Calculated properties

We ran phonons at Γ and the response to a field (r²SCAN+rVV10) on Zn2Sn3Te5 (space group R3m) (temperature: 600, bands: hse06, carriers: electrons, doping: 19) and found that its ε_s (AMSET input) is 40.4 and its ħω_po is 14 meV.
We ran r²SCAN on the (10-12) surface of Rb2BaPb2UO9 (space group P-3c1) (remark: may be polar) and found that its surface energy per unit area is 0.86 J/m2.
When YCrO4 (space group I41/a) is calculated with r²SCAN (remark: the magnetic order is undecided), the magnetization M is 0.17 μB per atom.
When the (110) surface of IrSc2Ba3O9 (space group Immm, no. 71) is calculated with r²SCAN, the surface energy per unit area is 1.19 J/m2.
We ran Boltzmann equation in r²SCAN on yttrium orthoarsenate (space group P2_1/c, no. 14) and found that its relative coherence contribution to the lattice thermal conductivity at room temperature (BTE, r2SCAN) is 15.23 %, its ratio of κ_L in the most conductive direction to that in the least conductive at room temperature (Boltzmann transport, r²SCAN) is 1.11, its κ_lat along the lowest-conductivity axis (T = 300 K, BTE, r²SCAN) is 3.03 W m⁻¹ K⁻¹, its mean fractional phonon linewidth at room temperature from r²SCAN Boltzmann transport calculations is 2.19 % and its Tr(κ_L)/3 at room temperature from DFT (r2SCAN) and the Boltzmann transport equation is 3.15 W m⁻¹ K⁻¹.
We ran r²SCAN on TiAl2B6 (space group P6/mmm) and found that its shear modulus G is 132 GPa and its Young's modulus is 329 GPa.
We ran r²SCAN on V3SiN (space group Cmcm, no. 63) and found that its shear modulus G is 120 GPa and its Young's modulus is 308 GPa.
When NdLiTe5Se (space group P2_1/m, no. 11) is calculated with vdW-DF3-opt2, the V/N is 29.2 Å^3/atom.
We ran GGA-PBEsol on the (01-13) surface of Y3N2S (space group P-3m1, no. 164) and found that its work function φ is 2.72 eV.
We ran r²SCAN+rVV10 on elpasolite CoNaK2F6 and found that its formation energy is -2.85 eV/atom.
When MgPb3Se2S2 (space group I4/mmm, no. 139) is calculated with r²SCAN, the V/N is 26.2 Å^3/atom.
We ran r²SCAN+rVV10 on the (001) surface of AlCs3Sb2 (space group P2_1/c, no. 14) and found that its surface energy per unit area is 0.27 J/m2.
We ran PBE0 on BaSiO2CN2 (space group Cm, no. 8) and found that its electronic contribution to the dielectric constant is 2.57, its frequency of the lowest Γ-point optical mode is 68 cm^-1 and its highest phonon frequency at Γ with the non-analytical term correction is 2314 cm^-1.
We ran r²SCAN on ordered Sn0.5Ge0.5O2 (space group I4_1/a, no. 88) and found that its compression modulus is 196 GPa.
When ZnYGe (space group P6_3/mmc, no. 194) is calculated with r²SCAN, the formation energy is -0.78 eV/atom.
We ran r²SCAN on TaSnS2 (space group R-3m, no. 166) and found that its V/N is 21.3 Å^3/atom. When TaSnS2 (P63/mmc) is measured, the volume is 20.49 Å³/atom (diffraction).